CuNiO₂ [P4/mmm] by DFT (LDA) (remark: doubtful) => E_f -0.67 eV atom⁻¹
CrTi6C4Ge [P-6m2] by PET-OMat-S (machine-learned potential) => Hill-averaged shear modulus GH 104.4 GPa, modulus of elasticity (Hill average) 265.3 GPa, elastic stiffness constant C11 344.9 GPa, elastic stiffness constant C12 118.6 GPa, elastic stiffness constant C13 114.2 GPa, elastic stiffness constant C33 348.4 GPa
CuAu-ordered AgInSe2 [P-4m2], -1.5% biaxial strain in the (110) plane by MACE-MPA-0+D3(BJ) (machine-learned potential) (remark: without LO-TO splitting) => highest optical phonon frequency at Γ 197 cm-1; vs measured: unstrained AgInSe2 (I-42d): highest zone-centre phonon 219 cm⁻¹ (single crystal, polarised far-infrared reflectivity at room temperature)
gallium(II) sulfide, free-standing 2D crystal by DFT-HSE06 => conduction band minimum below the vacuum level 3.52 eV
ordered AgTa₀.₅Nb₀.₅O₃ [R3̄] by SevenNet-0 (machine-learned potential) => bulk modulus 165 GPa
SnZnO₂ [P4mm] by HSE06@PBE => computed band gap 2.23 eV
ordered HgS₀.₂₅Se₀.₂₅Te₀.₅ [P3m1] by Stillinger-Weber (force field) => Hill-averaged shear modulus GH 16.24 GPa, modulus of elasticity (Hill average) 43.85 GPa, elastic stiffness constant C11 70.03 GPa, elastic stiffness constant C12 38.84 GPa, elastic stiffness constant C13 35.86 GPa, elastic stiffness constant C33 77.35 GPa
A-type gadolinia, uniaxially strained by -4.5% along [11̄00] by DFT-PBEsol => mean strain normal to the load axis 2.163 %
Cs₂AgNiF₆ [R3̄m] by DFT-r2SCAN => largest on-site spin moment 1.850 μB
Ge5Si9 [R3m], -4.5% biaxial strain in the (0001) plane by Tersoff (force field) => total energy per atom referenced to zero strain 57.41 meV atom⁻¹, mean in-plane stress (negative in compression) -10.21 GPa
triiron silicide [Pm3̄m] by DFT-PBEsol (remark: doubtful) => DOS within ~0.2 eV of EF 0.802 states/eV per atom, spin polarization around the Fermi energy -61.55 %, Hill-averaged shear modulus GH 70.78 GPa, modulus of elasticity (Hill average) 192.2 GPa, elastic stiffness constant C11 260.5 GPa, elastic stiffness constant C12 206.8 GPa; vs measured: Fe3Si (Fm-3m): shear modulus 88 GPa (experimental value quoted from Rausch and Kayser), Young's modulus 203.07 GPa
Zr2Hf3N5 [I4/mmm] by AM05 (remark: doubtful: it includes the strain energy of another functional's geometry) => E_f -2.07 eV atom⁻¹
TaW₂Mo [P2/m], uniaxially strained by +2% along [010] by DFT-PBE => DOS within ~0.2 eV of EF 0.387 states/eV per atom, mean Fermi speed 7.435 10⁵ m/s, total energy per atom referenced to zero strain 5.873 meV atom⁻¹, uniaxial stress (tension positive) 5.851 GPa
Heusler Ni2VSn [Fm-3m] by revPBE => DOS within ~0.2 eV of EF 1.304 states/eV per atom, mean Fermi speed 1.901 10⁵ m/s, spin polarization around the Fermi energy 44.70 %, largest on-site spin moment 1.138 μB
ordered SnS₀.₆Se₁.₄ [P3m1], under biaxial strain of +3% in the (0001) plane, other dimensions fixed by DFT (LDA) => total energy per atom referenced to zero strain 19.06 meV atom⁻¹, mean in-plane stress (negative in compression) 3.983 GPa
Li3RuC4 [Immm] by DFT-PBEsol => computed band gap 0.00 eV
Ga2AlAs3 [Imm2], +1% uniaxial strain along [010] by DFT-r2SCAN => computed band gap 1.32 eV
CuNbS₃ [R3c] by MACE-MPA-0+D3(BJ) (machine-learned potential) (remark: without LO-TO splitting) => highest optical phonon frequency at Γ 392 cm-1
Au₄Cu₂Pd₃Sn₃ [P3m1] by MACE-MPA-0 (machine-learned potential) => elastic stiffness constant C11 75.96 GPa, elastic stiffness constant C12 85.42 GPa, elastic stiffness constant C13 69.22 GPa, elastic stiffness constant C33 113.5 GPa, elastic stiffness constant C44 20.52 GPa
caesium hexafluorobromate [R3̄] by PET-OMat-S (machine-learned potential) => average volume per atom 19.6 Å^3/atom; vs measured: volume 17.48 Å³/atom (diffraction)
Ag₃Co₃Sn₂ [R3m] by DFT-PBE => E_f 0.21 eV atom⁻¹
CoNi₃Si₈ [Pmmm] by DFT-PBEsol (remark: doubtful) => DOS within ~0.4 eV of EF 0.195 states/eV per atom
ordered In₀.₆Ga₀.₄P₀.₆As₀.₄ [Imm2], +0.75% (010) biaxial strain by DFT (LDA) => unit cell dimension a 4.077 Å, lattice constant b 4.027 Å, length of lattice vector c 29.01 Å, crystallographic density Dx 5.068 g/cm3, mean nearest-neighbour distance 2.458 Å, d_min(As–first shell) 2.442 Å
K₂BiSbO₆ [R3], -3% (101̄0) biaxial strain by PBE0@PBE => computed band gap 3.62 eV
GaGe₁₁ [Cm] by DFT-PBEsol => crystallographic density Dx 6.564 g/cm3, mean nearest-neighbour distance 2.662 Å, unit cell dimension a 15.97 Å, lattice constant b 5.056 Å, length of lattice vector c 5.527 Å, lattice angle β of the conventional cell 100.0 degrees
tantalum phosphide [P6₃/mmc], pressure: 7.5 GPa by DFT-PBEsol => lowest zone-center optical phonon frequency (negative if imaginary) 155.7 cm-1
CoAl4 [Ccce], on the lattice of PdAl4 by DFT (LDA) => DOS within ~0.2 eV of EF 0.648 states/eV per atom
Cu₂Co₃Ni₃ [P4̄m2] by DFT-PBEsol => E_f 0.10 eV atom⁻¹
TiSO₅ [Pnma], +1.6% (001) biaxial strain by DFT-PBEsol => unit cell dimension a 11.29 Å, lattice constant b 5.339 Å, length of lattice vector c 6.488 Å, crystallographic density Dx 2.717 g/cm3, mean nearest-neighbour distance 1.565 Å, d_min(S–first shell) 1.465 Å; vs measured: TiSO5 (Pnma): a = 10.953, b = 5.152, c = 6.426 Å (298 K, diffraction, on the paper's own axes); unstrained TiSO5 (orthorhombic, Pmn21): density 2.96 g/cm³
Ga₄As₃F₃ [C2] by PET-MAD-S 1.6 (machine-learned potential) => average volume per atom 18.7 Å^3/atom
CuPt-ordered InAlP2 [R3m], at 2 GPa by GFN1-xTB (tight binding) => average volume per atom 23.1 Å^3/atom
GeSc2SeTe3 [Imm2] by PET-OMat-S (machine-learned potential) => E_f -0.89 eV atom⁻¹